DFT results

MACE-MPA-0 (machine-learned potential) predicts that VWSi4 (#141) has a polycrystalline shear modulus in the Voigt-Reuss-Hill approximation of 152.7 GPa, a polycrystalline Young's modulus (Hill) of 376.9 GPa, an elastic constant C11 of 458.4 GPa, an elastic constant C12 of 94.14 GPa, an elastic constant C13 of 125.0 GPa and an elastic constant C33 of 529.4 GPa.

MACE-MPA-0+D3(BJ) (machine-learned potential) predicts that TaYBa2O6 (#123) has a polycrystalline shear modulus in the Voigt-Reuss-Hill approximation of 80.59 GPa, a polycrystalline Young's modulus (Hill) of 202.1 GPa, an elastic constant C11 of 243.7 GPa, an elastic constant C12 of 99.87 GPa, an elastic constant C13 of 70.70 GPa and an elastic constant C33 of 262.8 GPa.

PBE+D3 predicts that In2PSb (P-4m2) has a polycrystalline shear modulus in the Voigt-Reuss-Hill approximation of 23.21 GPa, a polycrystalline Young's modulus (Hill) of 60.23 GPa, an elastic constant C11 of 84.83 GPa, an elastic constant C12 of 26.00 GPa, an elastic constant C13 of 39.08 GPa and an elastic constant C33 of 68.25 GPa.

DFT (PBEsol) predicts that Li2VNbO6 (R-3) has a polycrystalline shear modulus in the Voigt-Reuss-Hill approximation of 103.2 GPa, a polycrystalline Young's modulus (Hill) of 251.5 GPa, an elastic constant C11 of 286.3 GPa, an elastic constant C12 of 57.00 GPa and an elastic constant C13 of 90.61 GPa.

DFT (r2SCAN) predicts that SnCoRu2 (#225) (remark: doubtful) has a polycrystalline shear modulus in the Voigt-Reuss-Hill approximation of 75.78 GPa, a polycrystalline Young's modulus (Hill) of 202.9 GPa, an elastic constant C11 of 284.6 GPa, an elastic constant C12 of 172.3 GPa, an elastic constant C44 of 92.66 GPa and a Voigt-Reuss-Hill Poisson ratio ν_VRH of 0.339.

Measurements on Au (Fm-3m) find a shear modulus of 27.6 GPa, a Young's modulus of 79 GPa (fcc, 293 K, annealed), a C11 of 191 GPa (fcc), a C12 of 162.98 GPa (single crystal, 296.5 K), a C44 of 42 GPa (cubic, single crystal, 296.5 K) and a Poisson's ratio of 0.42 (hard drawn). SevenNet-l3i5 (machine-learned potential) gives fcc Au a polycrystalline shear modulus in the Voigt-Reuss-Hill approximation of 9.85 GPa, a polycrystalline Young's modulus (Hill) of 28.87 GPa, an elastic constant C11 of 154.2 GPa, an elastic constant C12 of 131.5 GPa, an elastic constant C44 of 8.96 GPa and a Voigt-Reuss-Hill Poisson ratio ν_VRH of 0.465.

PET-OMat-S (machine-learned potential) predicts that Al8GaInAs10 (#8) has a polycrystalline shear modulus in the Voigt-Reuss-Hill approximation of 37.80 GPa, a polycrystalline Young's modulus (Hill) of 94.74 GPa, a Voigt-Reuss-Hill Poisson ratio ν_VRH of 0.253, an empirically estimated Vickers hardness of 5.708 GPa, a polycrystalline longitudinal sound velocity of 5.374 km s⁻¹ and an aggregate shear-wave velocity VS of 3.090 km s⁻¹.

GFN1-xTB (tight binding) gives VNbTi2N4 (#12) a polycrystalline shear modulus in the Voigt-Reuss-Hill approximation of 115.7 GPa, a polycrystalline Young's modulus (Hill) of 298.9 GPa, a Voigt-Reuss-Hill Poisson ratio ν_VRH of 0.292, a polycrystalline longitudinal sound velocity of 7.260 km s⁻¹, an aggregate shear-wave velocity VS of 3.934 km s⁻¹ and a Debye temperature from elastic constants of 647.9 K.